- LaYPo2 (P4/mmm, tetragonal): DFT-HSE06 mean atomic volume 34 A^3/atom
- ScPO3 (R3m, rhombohedral): DFT-PBEsol mean atomic volume 14 A^3/atom
- θ-alumina (C2/m, monoclinic): rigid-ion Morse (force field) mean atomic volume 9 A^3/atom [measured: volume 9.37 Å³/atom (diffraction)]
- MgSc2SnO6 (P-3m1, trigonal): r2SCAN+D3(BJ)-ATM mean atomic volume 12 A^3/atom
- GaIn3SbP2As (Cm, monoclinic): DFT-r2SCAN mean atomic volume 27 A^3/atom
- InGa2P2As (Imm2, orthorhombic): SOGGA mean atomic volume 22 A^3/atom
- SnWSe4 (P2/m, monoclinic): rVV10 mean atomic volume 25 A^3/atom
- TiVW (P4/nmm, tetragonal): DFT-r2SCAN mean atomic volume 15 A^3/atom
- In3Ga2PSb4 (Imm2): PET-MAD-S 1.6 (machine-learned potential) mean atomic volume 31 A^3/atom
- GaScO3 (R3c, rhombohedral): DFT-r2SCAN mean atomic volume 11 A^3/atom
- rhodium aluminide (P213, cubic): DFT-PBEsol mean atomic volume 14 A^3/atom
- InGa3P2Sb2 (C2, monoclinic): PET-OMAD-S (machine-learned potential) mean atomic volume 25 A^3/atom
- Ag2RhAu (Cmmm, orthorhombic): HISS (remark: doubtful) mean atomic volume 17 A^3/atom
- Mg2TaN3 (C2/c): DFT-r2SCAN mean atomic volume 12 A^3/atom
- cubic barium zirconate (Pm-3m, cubic): SevenNet-l3i5 (machine-learned potential) mean atomic volume 15 A^3/atom [measured: volume 14.73 Å³/atom (diffraction)]
- Y2Au2Zn2Hg (C2/m, monoclinic): DFT-HSE06 mean atomic volume 21 A^3/atom
- VSbRh6 (P4/mmm, tetragonal): PET-OMAD-S (machine-learned potential) mean atomic volume 14 A^3/atom
- ZrSnTe4 (P2/m, monoclinic): r2SCAN+D3(BJ) mean atomic volume 32 A^3/atom
- Ca4ZnO5 (I4, tetragonal): DFT-PBEsol mean atomic volume 13 A^3/atom
- CaAgAl3 (I4mm, tetragonal): DFT-PBEsol mean atomic volume 20 A^3/atom
- YAgSSe (P21): optPBE-vdW mean atomic volume 24 A^3/atom
- NiTeO4 (Imma, orthorhombic): PET-OMat-S+D3(BJ) (machine-learned potential) (remark: not the ground state) mean atomic volume 13 A^3/atom
- Ca2Mg10Al3Ga (C2, monoclinic): PET-OMat-S (machine-learned potential) mean atomic volume 24 A^3/atom
- NaSi6 (Cmcm, orthorhombic): DFT-PBEsol mean atomic volume 19 A^3/atom
- Sc2CoSiGe (C2/m, monoclinic): DFT-HSE06 mean atomic volume 16 A^3/atom
- LaGa2 (P6/mmm): DFT-PBEsol mean atomic volume 23 A^3/atom [measured: volume 23.72 Å³/atom (293 K, diffraction)]
- Ag4Cu (I4/m, tetragonal): DFT-r2SCAN mean atomic volume 16 A^3/atom
- Co2Ag (P-3m1, trigonal): DFT-PBEsol mean atomic volume 13 A^3/atom
- SrLa4Mg (P4/mmm, tetragonal): DFT-PBEsol mean atomic volume 35 A^3/atom
- CsK2Cr3Te6 (C2/m, monoclinic): DFT-PBEsol mean atomic volume 29 A^3/atom
- Zn2In2S5 (R3m, rhombohedral): PET-OMAD-S+D3(BJ) (machine-learned potential) mean atomic volume 21 A^3/atom [measured: volume 22.00 Å³/atom (diffraction)]
- Ta4CoP (P4/mcc): SevenNet-l3i5 (machine-learned potential) mean atomic volume 16 A^3/atom